Calculated properties

r²SCAN gives TiMnO<sub>3</sub>F<sub>2</sub> [P2<sub>1</sub>/m] a largest on-site spin moment of 3.510 μB.
TASK predicts that CGT [R-3] has a largest on-site spin moment of 3.299 μB. In the lab, it shows an ordered moment of 3 μB (layered van der Waals crystal, ferromagnetic, single crystal, for Cr, 10 K, magnetization).
r²SCAN gives YAgMn<sub>3</sub>O<sub>8</sub> [P3m1] a largest on-site spin moment of 2.920 μB.
HSE predicts that Fe<sub>6</sub>Zn<sub>2</sub>BN [P4/mmm] has a largest on-site spin moment of 2.693 μB.